Task: estimate the DFT-PBEsol result for WMo2 (space group C2/m) (-1% biaxial strain in the (001) plane).
Answer: a-axis length 9.317 angstrom, lattice parameter b 4.395 angstrom, c 5.442 angstrom, D_calc 13.62 g/cm^3, mean nearest-neighbor separation 2.689 angstrom and minimum first-shell coordination distance d_min of W 2.688 angstrom

Task: estimate the DFT-PBEsol result for CuIn3 (space group Immm).
Answer: a-axis length 3.111 angstrom, lattice parameter b 4.429 angstrom, c 12.69 angstrom, D_calc 7.752 g/cm^3 and mean nearest-neighbor separation 2.768 angstrom

Q: What does DFT-PBEsol give for Ta6NiZn (space group Pm-3)?
A: The a-axis length is 5.079 angstrom, the D_calc is 15.33 g/cm^3 and the mean nearest-neighbor separation is 2.594 angstrom.

Q: What does DFT-PBE give for ordered In0.5Ga0.5AlO3 (space group Cm) (-0.5% equibiaxial strain in (001))?
A: The a-axis length is 12.43 angstrom, the lattice parameter b is 3.069 angstrom, the c is 5.975 angstrom, the D_calc is 5.008 g/cm^3, the mean nearest-neighbor separation is 1.872 angstrom and the minimum first-shell coordination distance d_min of Ga is 1.936 angstrom.

Q: What does DFT (LDA) give for ordered Ta0.8Nb0.2C (space group R-3m) (+3% equibiaxial strain in (0001))?
A: The a-axis length is 3.224 angstrom, the c is 37.49 angstrom, the D_calc is 12.95 g/cm^3, the mean nearest-neighbor separation is 2.238 angstrom, the minimum first-shell coordination distance d_min of C is 2.231 angstrom and the distance from C to its farthest first-shell neighbor is 2.250 angstrom.

Task: estimate the DFT (r2SCAN) result for Re3Ir (space group I4/mmm) (-2% biaxial strain in the (001) plane).
Answer: a-axis length 3.798 angstrom, c 7.883 angstrom, D_calc 21.94 g/cm^3, mean nearest-neighbor separation 2.685 angstrom, minimum first-shell coordination distance d_min of Ir 2.685 angstrom and distance from Ir to its farthest first-shell neighbor 2.737 angstrom

Task: estimate the PBE+U result for Na4CuCrF8 (space group P4/mmm).
Answer: a-axis length 4.114 angstrom and c 11.80 angstrom

Q: What does DFT-PBEsol give for ordered Mg0.25Zn0.75O (space group P3m1)?
A: The a-axis length is 3.251 angstrom, the c is 10.36 angstrom, the D_calc is 4.980 g/cm^3 and the mean nearest-neighbor separation is 1.973 angstrom.

Task: estimate the DFT-PBEsol result for PdNiGe2 (space group Pmn21).
Answer: a-axis length 3.519 angstrom, lattice parameter b 5.536 angstrom, c 5.978 angstrom, D_calc 8.850 g/cm^3 and mean nearest-neighbor separation 2.406 angstrom

Q: What does DFT-PBEsol give for ilmenite-type MnSnO3?
A: The a-axis length is 5.359 angstrom, the c is 14.40 angstrom, the D_calc is 6.163 g/cm^3 and the mean nearest-neighbor separation is 2.064 angstrom.
Experiment gives it a = 5.359, c = 14.505 Å (diffraction).

Q: What does DFT-PBEsol give for TlBiSeTe (space group R3m) (-2% equibiaxial strain in (0001))?
A: The a-axis length is 4.281 angstrom, the c is 23.23 angstrom, the D_calc is 8.377 g/cm^3, the mean nearest-neighbor separation is 3.040 angstrom, the minimum first-shell coordination distance d_min of Se is 2.976 angstrom and the distance from Se to its farthest first-shell neighbor is 3.126 angstrom.

Task: estimate the r2SCAN+D3(BJ) result for ordered In2S1.5Te1.5 (space group C2/m) (pressure: 3 GPa).
Answer: a-axis length 18.78 angstrom, lattice parameter b 3.981 angstrom, c 6.835 angstrom, D_calc 6.122 g/cm^3 and mean nearest-neighbor separation 2.676 angstrom